Simulation summary

## half-Heusler TiNiSi
DFT-LDA results
incompressibility: 183 GPa

## TiAl3-type TlPd$_3$ in I4/mmm
DFT (PBEsol) results
ρ: 13.49 g cm⁻³
average nearest-neighbour interatomic distance: 2.796 angstrom
a-axis lattice constant: 4.139 angstrom
length of lattice vector c: 7.523 angstrom
mean distance between the thallium site and the 12 closest atoms: 2.840 angstrom
experiment: a = 4.146, c = 7.497 Å (diffraction)

## KLiTe in P4/nmm, at 2 GPa
DFT (PBEsol) results
remark: doubtful
direction-averaged hole mass m$_h$ (harmonic mean): 0.590 m0

## Al1 Ga1 P2 in P3m1, uniaxial strain ε = +1% along [0001]
PET-OMat-S (machine-learned potential) results
ΔE vs. the undeformed cell: 1.001 meV per atom
tension-positive uniaxial stress: 1.560 GPa

## rutile germania, +3% equibiaxial strain in (001)
MACE-MPA-0 (machine-learned potential) results
volume: 10.2 Å3/atom
experiment: unstrained GeO2 (P42/mnm): volume 9.22 Å³/atom (diffraction)

## In2AlN3 in P3m1
rSCAN results
direction-averaged hole mass m$_h$ (harmonic mean): 0.264 m0

## hexagonal close-packed lithium metal
DFT (PBE) results
bulk resistivity × MFP, basal plane: 9.737 10⁻¹⁶ Ω m²
c-axis resistivity–mean free path product: 9.241 10⁻¹⁶ Ω m²

## rock salt scandium phosphide in Fm$\bar{3}$m
DFT (PBEsol) results
Hill-averaged Poisson ratio: 0.235
longitudinal acoustic velocity (polycrystalline average): 7.470 km/s
v$_t$ (polycrystal): 4.394 km/s
Debye temperature from elastic constants: 552.0 K